DFT results

PET-OMat-S (machine-learned potential) gives Ga3As2Sb in P-3m1, #164 an atomic volume of 21.2 Å3/atom.
DFT (LDA) gives cinnabar (HgS) in P3221 (-0.75% biaxial strain in the (11-20) plane) an atomic volume of 21.1 Å3/atom. As measured, unstrained HgS (P3221) has a volume of 23.55 Å³/atom (diffraction).
DFT (LDA) gives UGeSe in I4/mmm, #139 an atomic volume of 19.9 Å3/atom. In experiments on it, the volume is 21.87 Å³/atom (diffraction).
DFT (r2SCAN) predicts that AuAgIr8 in P2/m, #10 has an atomic volume of 14.7 Å3/atom.
B3LYP predicts that LuSiO in R-3m has an atomic volume of 16.8 Å3/atom.
rev-vdW-DF2 predicts that AlGa3Se2S2 in P3m1, #156 (+2.4% axial strain in the [1-100] direction) has an atomic volume of 23.6 Å3/atom.
DFT-PBEsol predicts that AlCo4Ni3 in P4/mmm, #123 has an atomic volume of 10.7 Å3/atom.
DFT-PBEsol gives Ge4Si5C3 in Pm, #6 (P = 4 GPa) an atomic volume of 15.3 Å3/atom.
DFT (LDA) predicts that BeO in Fm-3m, #225 has an atomic volume of 5.7 Å3/atom. As measured, BeO (P63mc) has a volume of 6.90 Å³/atom (diffraction).
SCAN gives Bi2Ru in C2/m, #12 an atomic volume of 25.3 Å3/atom.
hybrid DFT (HSE06) gives Nb3Si2 in P4/mbm, #127 an atomic volume of 15.7 Å3/atom.
PET-OMat-S (machine-learned potential) gives Ir7Zr in Fm-3m, #225 an atomic volume of 15.1 Å3/atom.
DFT (r2SCAN) gives SbP in C2/m, #12 an atomic volume of 27.8 Å3/atom.
DFT (r2SCAN) gives TiBaAs2 in P63/mmc, #194 an atomic volume of 24.7 Å3/atom.
TM predicts that SnBeGe2P4 in I-4, #82 (remark: doubtful: it relaxed to a cell whose proportions differ from the given one's by over 8%) has an atomic volume of 19.6 Å3/atom.
r2SCAN+SOC predicts that hexagonal WC in P-6m2 (-0.75% biaxial strain in the (11-20) plane) has an atomic volume of 10.3 Å3/atom. Measurements on unstrained WC (P-6m2) find a volume of 10.38 Å³/atom (300 K, diffraction).
DFT-PBEsol predicts that Al4CdAs2P2S in Pm, #6 (+1.5% equibiaxial strain in (001)) has an atomic volume of 22.6 Å3/atom.
DFT-PBEsol predicts that Sc2In3AlN6 in P3m1 has an atomic volume of 11.4 Å3/atom.
optPBE-vdW gives Mn3ScS4 in R-3m, #166 an atomic volume of 17.3 Å3/atom.
MS2 gives Zr6C in P-31m an atomic volume of 21.0 Å3/atom.
DFT-PBEsol gives WLa4Se2S in Fmmm, #69 an atomic volume of 26.7 Å3/atom.
r2SCAN+D3(BJ) predicts that C6H8S4 in P1 (at 4 GPa) has an atomic volume of 10.6 Å3/atom.
DFT-PBEsol predicts that Cu5Ni3 in P4mm, #99 (+1% axial strain in the [110] direction) has an atomic volume of 11.0 Å3/atom.
PET-MAD-S 1.6+D3(BJ) (machine-learned potential) gives C2H12N12O4 in C2/c, #15 (P = 2 GPa) an atomic volume of 8.4 Å3/atom. As measured, C2H12N12O4 (C2/c) at ambient pressure has a volume of 9.21 Å³/atom (173 K, diffraction).